Calculated properties

Q: What does HSE06, as a correction to r2SCAN+rVV10 give for the (11-20) face of rhombohedral MgScAlO4 (space group #160)?
A: The E_vac − E_VBM (HSE06) is 6.65 eV and the hybrid-functional (HSE06) electron affinity at the most stable facet is 0.50 eV.

Q: What does HSE06, as a correction to r2SCAN+rVV10 give for the (110) face of tetragonal KGaTe2 (space group #122) (remark: about 0.5 eV more on a face of like energy)?
A: The E_vac − E_VBM (HSE06) is 4.95 eV and the depth of the HSE06 conduction band minimum below the vacuum level is 2.82 eV.

Q: What does HSE06, as a correction to r2SCAN+rVV10 give for the (112) face of orthorhombic MgSeO4 (magnesium selenate) (space group #63) (remark: about 0.3 eV less on a face of like energy)?
A: The E_vac − E_VBM (HSE06) is 9.54 eV and the depth of the HSE06 conduction band minimum below the vacuum level is 4.61 eV.

Q: What does HSE06, as a correction to r2SCAN+rVV10 give for the (110) face of inverse spinel nickel ferrite (space group #74)?
A: The E_vac − E_VBM (HSE06) is 6.34 eV and the hybrid-functional (HSE06) electron affinity at the most stable facet is 3.81 eV.

Task: estimate the HSE06, as a correction to r2SCAN result for the (100) face of olivine-type cadmium orthogermanate (space group #62) (against: water).
Answer: E_vac − E_VBM (HSE06) 6.88 eV and depth of the HSE06 conduction band minimum below the vacuum level 4.07 eV

Task: estimate the HSE06, as a correction to r2SCAN+rVV10 result for the (110) face of tetragonal ordered Cd0.75Zn0.25Te (space group #121).
Answer: E_vac − E_VBM (HSE06) 5.69 eV and hybrid-functional (HSE06) electron affinity at the most stable facet 3.86 eV

Q: What does HSE06, as a correction to r2SCAN+rVV10 give for the (010) surface of Mg2ZnS3 (space group Cc)?
A: The E_vac − E_VBM (HSE06) is 7.07 eV and the depth of the HSE06 conduction band minimum below the vacuum level is 2.91 eV.

Q: What does HSE06, as a correction to r2SCAN+rVV10 give for the (100) surface of ZrSiO4 (space group I41/amd)?
A: The E_vac − E_VBM (HSE06) is 8.99 eV and the depth of the HSE06 conduction band minimum below the vacuum level is 2.50 eV.

Q: What does HSE06, as a correction to r2SCAN+rVV10 give for the (001) surface of CaFeTeO6 (space group C2)?
A: The E_vac − E_VBM (HSE06) is 5.59 eV and the depth of the HSE06 conduction band minimum below the vacuum level is 3.52 eV.

Q: What does HSE06, as a correction to r2SCAN+rVV10 give for the (0001) face of rhombohedral K2Sn2O3 (space group #166) (remark: the crystal distorts in a learned potential)?
A: The E_vac − E_VBM (HSE06) is 2.68 eV and the depth of the HSE06 conduction band minimum below the vacuum level is 1.13 eV.

Task: estimate the HSE06, as a correction to r2SCAN result for the (10-1) surface of two-layer pseudowollastonite (CaSiO3) (space group C2/c) (atoms: as cut, against: GaN).
Answer: E_vac − E_VBM (HSE06) 8.84 eV and depth of the HSE06 conduction band minimum below the vacuum level 2.30 eV

Task: estimate the HSE06, as a correction to r2SCAN+rVV10 result for the (001) face of tetragonal CuIn3Sb2Te2 (space group #115).
Answer: E_vac − E_VBM (HSE06) 5.12 eV and hybrid-functional (HSE06) electron affinity at the most stable facet 4.58 eV

Task: estimate the HSE06, as a correction to r2SCAN+rVV10 result for the (110) face of tetragonal HgBeSe2 (space group #122).
Answer: E_vac − E_VBM (HSE06) 6.05 eV and hybrid-functional (HSE06) electron affinity at the most stable facet 4.15 eV

Q: What does HSE06, as a correction to r2SCAN+rVV10 give for the (101) face of monoclinic Sr3Al2P4 (space group #15)?
A: The E_vac − E_VBM (HSE06) is 4.04 eV and the hybrid-functional (HSE06) electron affinity at the most stable facet is 2.09 eV.

In the lab, CuInSe2 (chalcopyrite, I-42d) shows an electron affinity of 4.7 eV. In the lab, CuInSe2 (I-42d) shows an ionisation energy of 5.65 eV (single crystal, (011) face, photoelectron spectroscopy).
Q: What does HSE06, as a correction to r2SCAN+rVV10 give for the (110) face of α-copper indium diselenide?
A: The E_vac − E_VBM (HSE06) is 5.58 eV and the depth of the HSE06 conduction band minimum below the vacuum level is 4.65 eV.

Task: estimate the HSE06, as a correction to r2SCAN+rVV10 result for the (110) face of tetragonal ordered Mg0.5Cd0.5SnP2 (space group #82) (remark: about 0.5 eV less on a face of like energy).
Answer: E_vac − E_VBM (HSE06) 5.74 eV and hybrid-functional (HSE06) electron affinity at the most stable facet 4.02 eV

Task: estimate the HSE06, as a correction to r2SCAN+rVV10 result for the (311) face of monoclinic LaBi3Ti3O12 (space group #7) (remark: from the mean of two faces 0.5 eV apart; a learned potential puts a cut that couldn't be used 0.12 J/m² lower).
Answer: E_vac − E_VBM (HSE06) 7.34 eV and depth of the HSE06 conduction band minimum below the vacuum level 3.54 eV

Task: estimate the HSE06, as a correction to r2SCAN+rVV10 result for the (0001) face of rhombohedral Ga2SnBr6 (space group #146).
Answer: E_vac − E_VBM (HSE06) 6.56 eV and hybrid-functional (HSE06) electron affinity at the most stable facet 3.40 eV

Task: estimate the HSE06, as a correction to r2SCAN+rVV10 result for the (001) face of orthorhombic Rb2MnF8 (space group #62) (remark: the crystal distorts in a learned potential).
Answer: E_vac − E_VBM (HSE06) 9.50 eV and hybrid-functional (HSE06) electron affinity at the most stable facet 7.40 eV

Q: What does HSE06, as a correction to r2SCAN give for the (110) face of tetragonal BeZnSi2As4 (space group #82)?
A: The E_vac − E_VBM (HSE06) is 5.52 eV and the depth of the HSE06 conduction band minimum below the vacuum level is 3.76 eV.

Q: What does HSE06, as a correction to r2SCAN+rVV10 give for the (010) face of monoclinic HgZn2Te3 (space group #9)?
A: The E_vac − E_VBM (HSE06) is 5.47 eV and the hybrid-functional (HSE06) electron affinity at the most stable facet is 3.91 eV.

Task: estimate the HSE06, as a correction to r2SCAN+rVV10 result for the (010) face of monazite praseodymium phosphate (remark: 4f levels left out).
Answer: E_vac − E_VBM (HSE06) 8.25 eV and hybrid-functional (HSE06) electron affinity at the most stable facet 0.75 eV

Q: What does HSE06, as a correction to r2SCAN+rVV10 give for the (11-1) surface of Mg2Cd2Te3Se (space group C2)?
A: The E_vac − E_VBM (HSE06) is 6.14 eV and the depth of the HSE06 conduction band minimum below the vacuum level is 3.81 eV.

Q: What does HSE06, as a correction to r2SCAN+rVV10 give for the (110) face of monoclinic Ag2HgSnSe3S (space group #8) (remark: a learned potential puts a cut that couldn't be used 0.07 J/m² lower)?
A: The E_vac − E_VBM (HSE06) is 5.68 eV and the hybrid-functional (HSE06) electron affinity at the most stable facet is 5.08 eV.

In the lab, the (110) surface of ZnTe (F-43m) shows an ionisation energy of 5.75 eV ((110) face). In the lab, ZnTe (F-43m) shows an electron affinity of 3.5 eV (approximate value).
Task: estimate the HSE06, as a correction to r2SCAN+rVV10 result for the (110) face of ZnTe (zinc telluride) (atoms: as cut, against: water).
Answer: E_vac − E_VBM (HSE06) 5.24 eV and depth of the HSE06 conduction band minimum below the vacuum level 2.81 eV

Task: estimate the HSE06, as a correction to r2SCAN+rVV10 result for the (001) face of monoclinic SbSe2 (space group #12).
Answer: E_vac − E_VBM (HSE06) 5.05 eV and depth of the HSE06 conduction band minimum below the vacuum level 3.97 eV

Q: What does HSE06, as a correction to r2SCAN+rVV10 give for the (11-20) face of rhombohedral CdAlAsSe (space group #160)?
A: The E_vac − E_VBM (HSE06) is 5.93 eV and the depth of the HSE06 conduction band minimum below the vacuum level is 3.77 eV.

Q: What does HSE06, as a correction to r2SCAN+rVV10 give for the (110) face of chalcopyrite silver aluminum telluride?
A: The E_vac − E_VBM (HSE06) is 5.64 eV and the depth of the HSE06 conduction band minimum below the vacuum level is 3.33 eV.

Task: estimate the HSE06, as a correction to r2SCAN+rVV10 result for the (11-20) face of rhombohedral ZnInPS (space group #160).
Answer: E_vac − E_VBM (HSE06) 5.63 eV and hybrid-functional (HSE06) electron affinity at the most stable facet 3.86 eV

Q: What does HSE06, as a correction to r2SCAN+rVV10 give for the (310) surface of Bi2SiO5 (space group Cmc21)?
A: The E_vac − E_VBM (HSE06) is 7.31 eV and the hybrid-functional (HSE06) electron affinity at the most stable facet is 3.27 eV.